Calculated properties

HSE06 hybrid DFT gives ilmenite-type LiAsO3 [R-3] a theoretical E_gap of 5.86 eV.
Measurements on PdTl2 (I4/mcm) find a band gap of 0 eV (C16, a metal, no gap). r2SCAN meta-GGA predicts that PdTl2 [I4/mcm, #140] has a theoretical E_gap of 0.00 eV.
HSEsol gives Mg12Zn3GaSe16 [R3m, #160] a theoretical E_gap of 1.34 eV.
In experiments on Ag3AsS3 (R3c), the band gap is 1.85 eV (proustite, powder, diffuse reflectance spectroscopy). HSE06 hybrid DFT gives proustite (silver thioarsenite) a theoretical E_gap of 1.78 eV.
HSE06 hybrid DFT predicts that CaInB3O7 [Cmme] has a theoretical E_gap of 5.98 eV.
an optimally tuned hybrid with spin-orbit coupling predicts that Cu2ZnSiTe2Se2 [C2, #5] has a theoretical E_gap of 1.34 eV.
r2SCANh predicts that Ba21W6MoO42 [R-3, #148] has a theoretical E_gap of 3.80 eV.
In experiments on CaFe2O4 (Pnma), the band gap is 1.9 eV (p-type). r2SCAN+U predicts that CaFe2O4 (calcium ferrite) [Cmcm, #63] has a theoretical E_gap of 2.09 eV.
HSE06 hybrid DFT gives TaCu3Po3Se [R3m, #160] a theoretical E_gap of 1.36 eV.
DD-RSH-CAM with spin-orbit coupling gives SiTeS [Cc, #9] a theoretical E_gap of 2.70 eV.
QSGW gives K2HgSe [Fm-3m, #225] a theoretical E_gap of 3.63 eV.
r2SCAN meta-GGA predicts that SnV2O6 [C2/m] has a theoretical E_gap of 0.61 eV.
HSE06 hybrid DFT predicts that InTa4Te8 [R3m, #160] has a theoretical E_gap of 0.70 eV.
r2SCAN meta-GGA predicts that Li2SrBr4 [Cmc21, #36] has a theoretical E_gap of 4.91 eV.
HSE06 hybrid DFT gives FeIn15P16 [I-43m, #217] a theoretical E_gap of 1.31 eV.
HSE06 hybrid DFT predicts that KZr2N3 [P-3m1, #164] has a theoretical E_gap of 2.66 eV.
r2SCAN+rVV10 predicts that Sc2Te2Se [C2/c, #15] has a theoretical E_gap of 0.67 eV.
r2SCANh predicts that Zn4Be12PoSe15 [R3m, #160] (spin polarization neglected) has a theoretical E_gap of 3.16 eV.
r2SCAN+rVV10 predicts that KNaGa2Ti4O12 [P-1, #2] has a theoretical E_gap of 3.57 eV.
HSE06 hybrid DFT predicts that InAlSb2 [P-4m2, #115] has a theoretical E_gap of 1.27 eV.
HSE06 hybrid DFT gives Cs3AuO [Pnma] a theoretical E_gap of 1.06 eV.
r2SCAN meta-GGA gives Ir2InSi2 [I4/mmm, #139] a theoretical E_gap of 0.00 eV.
r2SCAN+rVV10 gives Ag2SnSeS2 [Cmc21] a theoretical E_gap of 0.43 eV.
an optimally tuned hybrid with spin-orbit coupling gives Lu2MgHfN4 [I4/mmm, #139] a theoretical E_gap of 1.11 eV.
HSE06 hybrid DFT gives TlCaAl3Si5O16 [P-1, #2] a theoretical E_gap of 5.62 eV.
r2SCANh gives CuIn8Al7O24 [P-6m2, #187] a theoretical E_gap of 1.42 eV.
HSE06 hybrid DFT predicts that CuIn31P31I [R3m, #160] has a theoretical E_gap of 1.21 eV.
r2SCAN meta-GGA gives Mn4Fe4Si7 [I4/mmm, #139] a theoretical E_gap of 0.00 eV.
HSE06 hybrid DFT gives Li2SbAsO6 [R3, #146] a theoretical E_gap of 5.26 eV.
G0W0 with spin-orbit coupling gives Sr3MgCdSb2Te2 [R3m, #160] a theoretical E_gap of 1.57 eV.
HSE06 hybrid DFT predicts that MgHg2Se3 [Imm2, #44] has a theoretical E_gap of 0.97 eV.
HSE06 hybrid DFT predicts that Rh5AgIn6 [Pmmm, #47] has a theoretical E_gap of 0.00 eV.